{"formula": "hexagonal Pt2Te", "sg": "P6_3/mmc", "xc": "r2SCAN+rVV10", "bulk modulus B [GPa]": 171}
{"formula": "alpha-InCuSe2", "case": "non-spin-polarized", "measured": "InCuSe2 (I-42d): volume 24.29 Å³/atom (diffraction)", "xc": "r2SCAN", "cell volume per atom [A^3/atom]": 24.6}
{"formula": "V4GaC3", "sg": "P63/mmc", "xc": "LDA", "bulk modulus B [GPa]": 256}
{"formula": "P4Se4", "sg": "P21/c", "case": "(041) surface", "xc": "r2SCAN+rVV10", "surface energy per unit area [J m⁻²]": 0.18}
{"formula": "tetragonal ULi3O4", "sg": "I4/mmm", "xc": "r2SCAN+U", "maximum local moment m_max [Bohr magnetons]": 0.84, "saturation magnetization [T]": 0.00, "energy by which FM order is favored over the best competing order [meV per magnetic atom]": -4}
{"formula": "monoclinic Li3ScB2O6", "sg": "P2_1/c", "xc": "r2SCAN", "ΔH_f [eV atom⁻¹]": -2.79}
{"formula": "tetragonal Ir3Pu5", "sg": "I4/mcm", "measured": "density 17.18 g/cm³ (W5Si3 type, X-ray density)", "xc": "r2SCAN", "ρ [g/cm^3]": 16.64, "E_compound − E_competing phases [meV per atom]": -40, "energy of cohesion [eV atom⁻¹]": 5.34, "density of states at the Fermi level [per eV per atom]": 1.40}
{"formula": "triclinic Zr15CrO32", "sg": "P1", "xc": "HSE06", "calculated band gap [eV]": 3.00}
{"formula": "BaErCuS3", "sg": "Cmcm", "xc": "DD-r2SCANH", "remark": "4f levels left out", "energy by which the lowest direct gap exceeds the band gap with the DD-r2SCANH functional [eV]": 0.23}
{"formula": "NaYSi4", "sg": "I-4m2", "xc": "r2SCAN", "bulk modulus B [GPa]": 74}
{"formula": "hexagonal BiAgNa", "sg": "P-6m2", "xc": "r2SCAN+rVV10", "ρ [g/cm^3]": 7.64, "energy of cohesion [eV atom⁻¹]": 2.48, "density of states at the Fermi level [per eV per atom]": 0.18}
{"formula": "hexagonal Al2Pd3Sr", "sg": "P6/mmm", "xc": "r2SCAN", "shear elastic modulus [GPa]": 53, "E [GPa]": 137}
{"formula": "tetragonal NiScBN", "sg": "P4/nmm", "xc": "r2SCAN", "shear elastic modulus [GPa]": 115, "E [GPa]": 293}
{"formula": "tetragonal Ag5Mg2Li2", "sg": "I4/mmm", "xc": "r2SCAN", "magnetic moment per atom [μB/atom]": 0.00}
{"formula": "orthorhombic IrTi3N", "sg": "Imma", "case": "(031) face", "xc": "r2SCAN", "WF [eV]": 4.14}
{"formula": "monoclinic SnKBr2F", "sg": "P2_1/m", "xc": "rev-vdW-DF2", "ρ [g/cm^3]": 4.09, "E_compound − E_competing phases [meV per atom]": -13}
{"formula": "monoclinic Al3Ga2O8", "sg": "C2/m", "case": "neutral O monovacancy (VO), O-rich conditions", "xc": "r2SCAN", "energy of formation [eV]": -0.50}
{"formula": "ScAu2In", "sg": "Fm-3m", "measured": "volume 18.73 Å³/atom (diffraction)", "xc": "r2SCAN", "cell volume per atom [A^3/atom]": 19.1}
{"formula": "La5Zn2O2", "sg": "Ima2", "case": "(100) surface", "xc": "r2SCAN+rVV10", "surface energy per unit area [J m⁻²]": 0.92}
{"formula": "orthorhombic AlYGeO5", "sg": "Pbam", "case": "(130) face", "xc": "r2SCAN", "surface energy per unit area [J m⁻²]": 1.57}
{"formula": "cubic Ni6Pr3Si2", "sg": "Im-3m", "case": "(100) face, non-spin-polarized", "xc": "r2SCAN", "surface energy per unit area [J m⁻²]": 1.35}
{"formula": "triclinic Sn6MnLa17O36", "sg": "P1", "xc": "HSEsol", "calculated band gap [eV]": 1.44}
{"formula": "Mg2SnGeP4", "sg": "I-4", "xc": "r2SCAN with spin-orbit coupling", "valley splitting Δ_v of the valence band edge at the r²SCAN level [meV]": 0.000}
{"formula": "tetragonal SiS2", "sg": "I-42d", "measured": "volume 21.34 Å³/atom (diffraction)", "xc": "r2SCAN", "cell volume per atom [A^3/atom]": 22.3}
{"formula": "orthorhombic IrCeGe", "sg": "Pnma", "case": "(100) face", "xc": "r2SCAN", "WF [eV]": 2.26}
{"formula": "L12 Ag3Mg", "case": "(100) face", "xc": "r2SCAN", "surface energy per unit area [J m⁻²]": 1.00}
{"formula": "tetragonal CdPr2Si2", "sg": "P4/mbm", "case": "(211) face", "xc": "r2SCAN", "WF [eV]": 3.45}
{"formula": "HfPtZn2", "sg": "Cmcm", "case": "(001) surface", "xc": "r2SCAN", "remark": "on (001), C next to Hf, H to Hf and Pt", "dissociative adsorption barrier of gas-phase CH4 (r2SCAN) [eV]": 0.53, "DFT-r2SCAN reaction barrier for CH4 dissociation from the adsorbed molecular precursor [eV]": 0.73, "r2SCAN transition-state energy for CH4 dissociation [eV]": 0.53, "dissociative chemisorption energy of CH4 with fragments on neighbouring sites at the r²SCAN level [eV]": -0.24}
{"formula": "Ti2V2Co", "sg": "I4/mmm", "xc": "r2SCAN", "ΔH_f [eV atom⁻¹]": -0.15}
{"formula": "triclinic Mo3OsSc17O36", "sg": "P1", "xc": "r2SCAN", "remark": "the magnetic order is undecided", "magnetic moment per atom [μB/atom]": 0.02}
{"formula": "tetragonal BeZnTe2", "sg": "P-4m2", "case": "Fe substituting for Be (FeBe)", "xc": "the study of a defect in HSE06 (with r2SCAN+rVV10's lattice and size correction)", "defect acceptor ionization energy E_A − E_V calculated with HSE06 [eV]": 1.75, "HSE06 depth of the defect's deepest level from the nearer band edge [eV]": 0.76}
{"formula": "L10 ZnPt", "xc": "r2SCAN", "bulk modulus B [GPa]": 198}